First-principles data

Li4Rh2CdPb (R3m) was studied in PBEsol, where its E_form equals -0.24 eV atom⁻¹.

SnSc2MgO6 (Imm2) was studied in SevenNet-l3i5+D3(BJ) (machine-learned potential) (remark: without LO-TO splitting), where its top zone-centre optical mode equals 667 cm⁻¹.

Within RPBE, B2 nickel monosilicide (Pm-3m) is found to have an atomic volume of 11.6 Å³/atom. Experimentally, NiSi (Pnma) has a volume of 12.10 Å³/atom (diffraction).

Within r2SCAN, Ni2FeMn (Pmmm) is found to have a DOS within ~0.4 eV of E_F of 0.572 states/eV per atom and a maximum local spin moment of 3.481 Bohr magnetons.

CuAu-I ordered GaInAs2 (-0.75% biaxial strain in the (001) plane) was studied in PBE, where its lattice parameter along the a axis equals 4.187 Å, its lattice constant c equals 6.029 Å, its theoretical density equals 5.252 g/cm³, its avg. NN distance r_NN equals 2.550 Å, its shortest In–X distance (X in the first shell) equals 2.645 Å and its longest center-to-vertex distance in the In coordination polyhedron equals 2.645 Å.

SnNi4Lu (F-43m) (+1% biaxial strain in the (001) plane, other dimensions held) was studied in MACE-MPA-0 (machine-learned potential), where its strain energy per atom equals 2.400 meV/atom and its average in-plane normal stress (+ tensile, − compressive) equals 2.624 GPa.

Within r2SCAN, HfSi2 (I4/mmm) is found to have an atomic volume of 15.9 Å³/atom. As measured, HfSi2 (Cmcm) has a volume of 16.23 Å³/atom (diffraction).

Pb7Bi4Se13 (C2/m) was studied in r2SCAN+rVV10, where its computed E_gap equals 0.70 eV. In experiments on it, the band gap is 0.29 eV (monoclinic).